C2 Dy2 Fe14 Ga3 [C2/m] was studied in PBE, where its ΔE_f equals -0.1 eV per atom.
Within PBE+D3(BJ), WSSe [P-6m2] (+2% biaxial strain in the (0001) plane) is found to have a unit-cell parameter a of 3.277 Å, a unit cell dimension c of 12.37 Å, a calculated density of 8.516 g/cm³, an average nearest-neighbor distance of 2.484 Å, a shortest Se–neighbor distance in the first coordination shell of 2.533 Å and a d_max from Se to its first coordination shell of 2.533 Å.
Mo1 Te4 Ti1 [P-6m2] (biaxially strained by -1.2% in the (0001) plane) was studied in rVV10, where its atomic volume equals 27 Å³ per atom.
Within PBE+D3(BJ), Mo1 S4 Ta1 [P-3m1] (biaxially strained by +0.8% in the (10-10) plane) is found to have a unit cell dimension c of 24.21 Å, a calculated density of 6.131 g/cm³, an average nearest-neighbor distance of 2.431 Å, a shortest Mo–neighbor distance in the first coordination shell of 2.413 Å, a d_max from Mo to its first coordination shell of 2.422 Å and a perpendicular strain ε_⊥ along the (10-10) normal of -0.273 %.
Within EAM (force field), Al5 Mo1 [P6322] (-1% [0001] uniaxial strain) is found to have an atomic volume of 17 Å³ per atom. Measurements on unstrained Al5 Mo1 (P6322) find a volume of 15.43 Å³/atom (diffraction).
VMnN [I-4m2] was studied in PBE (remark: doubtful), where its unit-cell parameter a equals 3.994 Å, its unit cell dimension c equals 7.621 Å, its calculated density equals 6.549 g/cm³ and its average nearest-neighbor distance equals 1.981 Å.
Within PBEsol, wurtzite cadmium selenide [P63mc] (+2% [0001] uniaxial strain) is found to have a lowest Γ-point phonon frequency excluding acoustic modes (imaginary reported as negative) of 32.14 cm⁻¹.
Within LDA, Tl3B2Ta2NbO12 [Amm2] (remark: doubtful: it includes the strain energy of another functional's geometry) is found to have a ΔE_f of -2.6 eV per atom.
Within r²SCAN+rVV10, R8 silicon [R-3] (remark: doubtful) is found to have a Debye characteristic temperature from elastic data of 649.5 K. Measurements on Si (diamond, Fd-3m) find a Debye temperature of 650 K (0 K).
Within PBE, Cd1 Hg1 Te3 Zn1 [Imm2] is found to have a conduction-band effective mass of 0.04 m_0.
A sheet of In1 Sb1 Se1 Te2 was studied in rSCAN (remark: doubtful), where its CBM depth below vacuum equals 4.4 eV.
HfGeO4 (hafnium germanate) [P-4m2] was studied in PBEsol, where its conduction-band effective mass equals 0.23 m_0.
Within RPBE+D3, Cl1 I1 Se1 [R-3] is found to have a reciprocal of the direction-averaged inverse hole effective mass of 0.927 m_0.
Within PBE, cubic perovskite barium titanate (biaxially strained by +3% in the (110) plane) is found to have an E(ε) − E(0) of 23.73 meV/atom and a mean in-plane stress σ_∥ (positive = tensile) of 9.280 GPa.
Within PBEsol, Cu3Au-type Ni3Mn is found to have a mean density of states in a window of roughly ±0.2 eV centred on E_F of 1.086 states/eV per atom, a mean Fermi velocity ⟨v_F⟩ of 2.281 10⁵ m/s, a spin polarisation in the vicinity of the Fermi level of 6.05 % and a highest spin magnetic moment among all atomic sites of 3.144 μ_B. Experiment gives it an ordered moment of 3.2 μB (for Mn, ordered alloy).
Sn4SiGe3 [Cm] (-1.5% biaxial strain in the (001) plane) was studied in PBEsol, where its d_max from Si to its first coordination shell equals 2.584 Å and its perpendicular strain ε_⊥ along the (001) normal equals 1.167 %.
Within PBEsol, O6 Pb2 Ru1 Sn1 [C2/m] is found to have a magnetic moment of 0.2 μB/atom.
Cu1 In1 O3 [R3m] was studied in PBEsol, where its atomic volume equals 11 Å³ per atom.
TiNbCAs [R3m] was studied in PBEsol, where its calculated density equals 6.926 g/cm³, its average nearest-neighbor distance equals 2.291 Å, its unit-cell parameter a equals 3.242 Å, its unit cell dimension c equals 18.00 Å and its ⟨d_NN⟩ (As site, 6-fold coordination) equals 2.657 Å.
rock-salt scandium arsenide was studied in SevenNet-0 (machine-learned potential), where its longitudinal wave speed c_L in a polycrystal equals 5.008 km s⁻¹, its transverse wave speed c_T in a polycrystalline solid equals 2.511 km s⁻¹ and its Debye characteristic temperature from elastic data equals 305.2 K.
Cr3Ir [Pm-3n] (-0.8% uniaxial strain along [110]) was studied in PBEsol, where its mean density of states in a window of roughly ±0.2 eV centred on E_F equals 1.475 states/eV per atom, its E(ε) − E(0) equals 0.733 meV/atom and its uniaxial stress (tension positive) equals -2.356 GPa.
WMoS3Se [P3m1] (+0.8% biaxial strain in the (0001) plane) was studied in GFN1-xTB (tight binding), where its E(ε) − E(0) equals 1.399 meV/atom and its mean in-plane stress σ_∥ (positive = tensile) equals 1.555 GPa.
Within PBEsol, Ca1 O6 Sr1 Ti2 [I-42m] (biaxially strained by -4.5% in the (001) plane) is found to have a calculated min. direct gap of 2.440 eV.
Fe1 Ru1 Ta2 [P4/mmm] (lattice parameters set to V2RuFe values) was studied in PBEsol, where its average nearest-neighbor distance equals 2.507 Å and its ⟨d_NN⟩ (Ta site, 14-fold coordination) equals 2.695 Å.
Within PBE, In1 N3 Sc2 [P-3m1] ([0001] axis strained by +2%, remaining dimensions unchanged) is found to have a reciprocal of the direction-averaged inverse hole effective mass of 0.415 m_0.
Within LAK, Ge1 Mg3 N6 Si2 [P31m] is found to have a conduction-band effective mass of 0.29 m_0.
Within WC, PbCaHfZrO6 [F-43m] (remark: doubtful: it includes the strain energy of another functional's geometry) is found to have a ΔE_f of -3.1 eV per atom.
Cd3S2Se [Imm2] was studied in revPBE+D3, where its atomic volume equals 26 Å³ per atom.
rutile SnO2 [P42/mnm] was studied in HSE06, where its calculated min. direct gap equals 2.266 eV. As measured, it has a band gap of 3.8 eV (rutile, powder, UV-vis-NIR diffuse reflectance).
Within MACE-MPA-0 (machine-learned potential), Cd2 Hg2 Te5 Zn1 [R3m] (biaxially strained by +1.5% in the (0001) plane) is found to have an atomic volume of 36 Å³ per atom.
Within PET-MAD-S 1.6 (machine-learned potential), C3 N8 Si3 [Pm] is found to have a ΔE_f of -0.2 eV per atom.
Cu1 In1 Ni1 [P63/mmc] was studied in r2SCAN (remark: doubtful: it includes the strain energy of another functional's geometry), where its ΔE_f equals 0.0 eV per atom.